Calculated properties

| Compound | Space group | Case | Theory | Result | expt. |
|---|---|---|---|---|---|
| Ni5Sr | P6/mmm | - | r²SCAN | current spin polarization (I_maj − I_min)/(I_maj + I_min) 16 % | - |
| HgWO4 | C2/c | - | DD-r2SCANH with spin-orbit coupling | calculated energy gap 4.4 eV | - |
| SnCuLa2O6 | P21/c | - | r2SCAN+rVV10 | net magnetic moment μ 0.0 Bohr magnetons per atom | - |
| ordered CaCd0.5Zn1.5 | R-3m | - | r²SCAN | formation energy -0.3 eV/atom | - |
| NiSi3P4 | I-42m | - | GGA-PBE | volume per atom 18 Å3/atom | volume = 17.22 Å³/atom (diffraction) |
| Mn11Co4O24 | Cm | - | r2SCAN+U | formation energy -1.8 eV/atom | - |
| Sr3Cd2As4 | C2/m | - | r2SCAN+rVV10 | formation energy -1.0 eV/atom | - |
| V2CrF6 | P21/c | - | r2SCAN+U+rVV10 | volume per atom 12 Å3/atom | - |
| Ir5Y7Te8 | Amm2 | - | r2SCAN+rVV10 | formation energy -1.2 eV/atom | - |
| Tl2Pb2S3 | C2/c | - | r2SCAN+rVV10 | formation energy -0.5 eV/atom | - |
| CoMgGe2 | Pnma | - | r²SCAN | largest local moment 0.16 μB; magnetization 0.02 T; absolute DOS spin polarization at EF 13 % | - |
| ScBeB | P63/mmc | (0001) surface | r²SCAN | specific surface energy 2.3 J m-2 | - |
| NbV2 | Fd-3m | - | r²SCAN | net magnetic moment μ 0.0 Bohr magnetons per atom | - |
| 1T-Lu2CCl2 | - | - | r2SCAN+rVV10 | volume per atom 20 Å3/atom | - |
| Cs2MgBr4 | Pnma | - | r2SCAN+rVV10 | mass density 3.79 g/cm^3; energy above the convex hull of competing phases 25 meV per atom; cohesive energy (E_coh) 3.25 eV/atom | - |
| Ta2O4TeI | Pm | - | mBJ | calculated mBJ band gap indirectness (E_dir − Eg) 0.01 eV | - |
| Sn3NiSr | I4mm | - | GGA-PBE | mass density 6.61 g/cm^3; energy above the convex hull of competing phases -25 meV per atom; cohesive energy (E_coh) 3.61 eV/atom; N(EF) 0.39 per eV per atom | - |
| Ge4As2Te7 | R3m | - | r2SCAN+D4 | formation energy 0.0 eV/atom | - |
| OsNaAsO6 | P312 | - | r²SCAN | volume per atom 12 Å3/atom | - |
| Sr4As2O | I4/mmm | - | r2SCAN+rVV10 | formation energy -1.9 eV/atom | - |
| AgRh2Zr6 | I4/mcm | - | r²SCAN | formation energy -0.4 eV/atom | - |
| Na2SiSe3 | C2 | - | r²SCAN | calculated energy gap 2.6 eV | - |
| lanthanum platinum bismuthide | P63mc | - | r²SCAN | volume per atom 27 Å3/atom | - |
| Mn2FeO6As | P-1 | - | r2SCAN+U | mass density 4.67 g/cm^3; energy above the convex hull of competing phases 27 meV per atom | - |
| Cd3LiCsO4 | Cm | - | r²SCAN | formation energy -1.4 eV/atom | - |
| SnHf2O6 | Cmmm | - | r²SCAN | volume per atom 12 Å3/atom | - |
| Ca2YbTaO6 | P21/c | - | r²SCAN | volume per atom 13 Å3/atom | - |
| C38-type manganese aluminum germanide | - | - | r²SCAN | modulus of elasticity in shear 72 GPa; Young's modulus 177 GPa | - |
| WCd2MgO6 | R3 | - | an optimally tuned hybrid (PBE-based, with a spin-orbit correction) | calculated direct–fundamental bandgap difference (optimally tuned hybrid functional) 0.15 eV | - |
| CdEuCs2Sb2 | Pmc21 | - | r2SCAN+rVV10 | K0 24 GPa | - |
| rock-salt magnesium sulfide | Fm-3m | - | HSE | calculated minimum direct band gap 4.89 eV | - |
| Cs3Cr3Bi7Sb2 | P1 | - | r²SCAN | net magnetic moment μ 0.0 Bohr magnetons per atom | - |